- Sr2ZrSnO6 [I4/m]: MACE-MPA-0 (machine-learned potential) lowest zone-center optical phonon frequency (negative if imaginary) -80.53 cm-1
- monoclinic Ta6Mo [C2/m], uniaxial strain ε = +1% along [010]: PBEsol electronic DOS in a window of about ±0.2 eV centered on the Fermi energy 1.095 states/eV per atom, ΔE vs. the undeformed cell 0.928 meV per atom, σ_uniaxial (tensile > 0) 1.851 GPa
- Ba2HfZrO6 [Fm-3m]: PET-OMAD-S+D3(BJ) (machine-learned potential) volume 14.2 A^3/atom
- tetragonal Cs6FeZnCl10 [I-42m]: PET-OMat-S (machine-learned potential) volume 36.8 A^3/atom
- cubic aluminum phosphide, +3% strain along [001], no Poisson relaxation: PBEsol ΔE vs. the undeformed cell 7.227 meV per atom, σ_uniaxial (tensile > 0) 3.771 GPa
- trigonal WMoSSe3 [P3m1]: PBE0@PBE theoretical band gap Eg 1.56 eV
- tetragonal PZT 50/50 [P4mm], uniaxial strain ε = -3% along [001]: PBE average Poisson strain 0.733 %
- triclinic V4HCl [P-1]: PBE a-axis length 2.771 angstrom, unit cell dimension b 5.035 angstrom, unit-cell parameter c 5.268 angstrom, density ρ 5.514 g/cc, average nearest-neighbor distance 2.155 angstrom
- tetragonal La2Ag2Hf3O10 [I4/mmm]: MACE-MPA-0+D3(BJ) (machine-learned potential) volume 14.3 A^3/atom
- C15 ScFe2: PBE electronic DOS in a window of about ±0.2 eV centered on the Fermi energy 0.759 states/eV per atom, degree of spin polarisation around EF 22.91 %, highest spin magnetic moment among all atomic sites 1.699 μ_B
- rock-salt silver chloride, lattice parameters set to AgBr values: PET-MAD-S 1.6 (machine-learned potential) (remark: without LO-TO splitting) highest-frequency Γ mode without LO–TO splitting 62 cm-1; vs experiment: unstrained AgCl (Fm-3m): highest zone-centre phonon = 105 cm⁻¹ (290 K, far-infrared reflection)
- tetragonal Ga3AsSb2 [I-4m2]: r2SCAN+D3(BJ)-ATM volume 26.4 A^3/atom
- Al3P2As [Imm2]: PBE+D4 B0 83 GPa
- tetragonal Pb4Sb2O [I4/mmm]: PBEsol (remark: doubtful) electronic DOS in a window of about ±0.2 eV centered on the Fermi energy 0.117 states/eV per atom
- Pb2TiSnO6 [I4mm]: PBEsol volume 12.9 A^3/atom
- Sc3In3GaN7 [R3m], +2.25% biaxial strain in the (0001) plane: PBEsol lattice strain Δd/d0 of the (0001) planes -1.124 %